## InPS4 (I-4, No. 82)
B3LYP results
lattice constant a: 5.943 Å
lattice constant c: 9.294 Å
observed: a = 5.59 Å (tetragonal)

## CsErZnTe3 (Cmcm, No. 63)
rev-vdW-DF2 results
lattice constant a: 4.362 Å
lattice constant b: 16.728 Å
lattice constant c: 11.539 Å
observed: a = 4.36, b = 16.706, c = 11.534 Å (153 K, diffraction, on the paper's own axes)

## Ru2Si3 (Pbcn, No. 60)
optB86b-vdW results
lattice constant a: 11.103 Å
lattice constant b: 8.985 Å
lattice constant c: 5.556 Å
observed: a = 10.991, b = 8.905, c = 5.495 Å (diffraction, on the paper's own axes)

## pyrochlore Sn2Ta2O7
RPBE results
lattice constant a: 10.800 Å
observed: a = 10.47 Å (diffraction)

## RbAuI3 (C2/m)
LDA results
lattice constant a: 12.954 Å
lattice constant b: 7.742 Å
lattice constant c: 8.280 Å
cell angle β: 118.49 degrees
observed: a = 13.447, b = 7.873, c = 8.767 Å (single crystal, 200 K, single-crystal X-ray diffraction, on the paper's own axes)

## TaPt3 (P21/m, No. 11)
vdW-DF-cx results
lattice constant a: 4.879 Å
lattice constant b: 5.546 Å
lattice constant c: 9.295 Å
cell angle β: 100.62 degrees

## NiTa2O6 (P42/mnm, No. 136)
r2SCAN+U results
lattice constant a: 4.730 Å
lattice constant c: 9.114 Å
observed: a = 4.7, c = 9.1 Å (trirutile)

## ScCl3 (R-3, No. 148)
vdW-DF-cx results
lattice constant a: 6.342 Å
lattice constant c: 18.009 Å
observed: a = 6.378, c = 17.79 Å (293 K, diffraction)

## YCd4O(BO3)3 (Cm)
PBEsol results
lattice constant a: 7.892 Å
lattice constant b: 15.659 Å
lattice constant c: 3.483 Å
cell angle β: 99.88 degrees

## PbFeO(BO3) (Pnma, No. 62)
r2SCANh results
lattice constant a: 7.103 Å
lattice constant b: 5.972 Å
lattice constant c: 8.297 Å
observed: a = 6.984, b = 5.974, c = 8.345 Å (diffraction, on the paper's own axes)

## cotunnite-type CaH2
r2SCAN results
lattice constant a: 5.882 Å
lattice constant b: 3.554 Å
observed: a = 5.925, b = 3.581, c = 6.776 Å (diffraction, on the paper's own axes)

## defect chalcopyrite ZnGa2Se4 (I-4, No. 82)
PBEsol results
lattice constant a: 5.505 Å
lattice constant c: 10.864 Å
observed: a = 5.496, c = 10.99 Å (defect chalcopyrite, 298 K, structure assignment uncertain)

## K3GdF6 (P21/c, No. 14)
optB88-vdW results
lattice constant a: 6.328 Å
lattice constant b: 6.624 Å
lattice constant c: 10.860 Å
cell angle β: 124.03 degrees
observed: a = 6.376, b = 6.592 Å (single crystal, single-crystal X-ray diffraction, on the paper's own axes)

## L12 LuPt3 (Pm-3m, No. 221)
MS2 results
lattice constant a: 4.020 Å
observed: a = 4.027 Å (X-ray powder diffraction)

## covellite CuS
PBE0 results
lattice constant a: 3.803 Å
lattice constant c: 16.422 Å
observed: a = 3.76, c = 16.2 Å (covellite)

## hexagonal MgB2
rev-vdW-DF2 results
lattice constant a: 3.072 Å
lattice constant c: 3.506 Å
observed: a = 3.086, c = 3.524 Å (powder, 298 K, X-ray diffraction)

## CrSi (P213)
PBEsol results
lattice constant a: 4.550 Å
observed: a = 4.629 Å (B20 (FeSi type), X-ray diffraction)

## CeCoIn5 (P4/mmm)
revPBE+D3 results
lattice constant a: 4.563 Å
lattice constant c: 7.440 Å
observed: a = 4.601, c = 7.54 Å (tetragonal)

## Rb2AgVS4 (Fddd, No. 70)
PBEsol results
lattice constant a: 5.702 Å
lattice constant b: 13.319 Å
lattice constant c: 22.988 Å
observed: a = 5.82, b = 13.359, c = 23.184 Å (diffraction, on the paper's own axes)

## NaAlGe (P4/nmm, No. 129)
r2SCAN results
lattice constant a: 4.143 Å
lattice constant c: 7.335 Å
observed: a = 4.163, c = 7.415 Å (anti-PbFCl type, single crystal, single-crystal XRD)

## BaSm2Ti4O12 (Pm, No. 6)
r2SCAN+D3 results
lattice constant a: 12.154 Å
lattice constant b: 7.599 Å
lattice constant c: 22.363 Å
cell angle β: 90.37 degrees

## rhombohedral BiFeO3 (R3c, No. 161)
HSE06+D3 results
lattice constant a: 5.533 Å
lattice constant c: 13.727 Å
observed: a = 5.579, c = 13.869 Å (298 K, diffraction)

## tephroite (Mn2SiO4)
rev-vdW-DF2 results
lattice constant a: 10.517 Å
lattice constant b: 6.255 Å
lattice constant c: 4.910 Å
observed: a = 10.599, b = 6.253, c = 4.901 Å (neutron powder diffraction, on the paper's own axes)

## bcc Nb
r2SCAN+D4 results
lattice constant a: 3.297 Å
observed: a = 3.294 Å